Calculated properties

Hf2CB [R-3m] / DFT (PBE) / atomic volume: 13.3 A^3/atom
BiHg2Br [R-3m] / r2SCAN meta-GGA / atomic volume: 30.2 A^3/atom
ScBN2 [R-3m] / DFT (PBE) / atomic volume: 8.5 A^3/atom
wurtzite InN [P63mc], under 3 GPa / MACE-MPA-0 (machine-learned potential) / atomic volume: 15.8 A^3/atom [expt.: InN (P63mc) at ambient pressure: volume = 15.39 Å³/atom (diffraction)]
Hf3ZrNb2N6 [P3m1] / DFT (PBE) / atomic volume: 11.5 A^3/atom
PdNiIn3 [P3m1], +1.5% uniaxial strain along [0001] / PET-OMAD-S (machine-learned potential) / atomic volume: 18.6 A^3/atom
PdNi3 [Fm-3m], at 3 GPa / DFT (PBE) / atomic volume: 12.0 A^3/atom
NbFeBa2O6 [P4/mmm], antiferromagnetic order between adjacent (100) planes / DFT (PBE) / atomic volume: 13.7 A^3/atom
Ni2CuO3 [C2/m], -1.6% [001] uniaxial strain / DFT (PBEsol) / atomic volume: 8.9 A^3/atom
SnCu3 [P63/mmc], +1.5% [1-100] uniaxial strain / DFT (PBEsol) / atomic volume: 13.9 A^3/atom [expt.: unstrained SnCu3 (Cmcm): volume = 14.28 Å³/atom (293 K, diffraction)]
TaNiO4 [Cmmm] / DFT (PBE) / atomic volume: 11.0 A^3/atom
cubic BaSnO3 [Pm-3m], -1.5% uniaxial strain along [001] / rigid-ion Morse (force field) / atomic volume: 13.9 A^3/atom [expt.: unstrained BaSnO3 (Pm-3m): volume = 13.87 Å³/atom (diffraction)]
Nb2O5 [Cm] / SevenNet-l3i5 (machine-learned potential) / atomic volume: 13.5 A^3/atom [expt.: Nb2O5 (C2/c): volume = 11.91 Å³/atom (diffraction)]
CuLaRbO3 [Imm2], under 2 GPa / DFT (PBE) / atomic volume: 15.7 A^3/atom
cubic CsGeI3 [Pm-3m] / PET-MAD-S 1.6 (machine-learned potential) / atomic volume: 42.0 A^3/atom [expt.: CsGeI3 (R3m): volume = 42.79 Å³/atom (293 K, diffraction)]
ordered Cd0.8Hg0.2Te [R3m] / Stillinger-Weber (force field) / atomic volume: 33.9 A^3/atom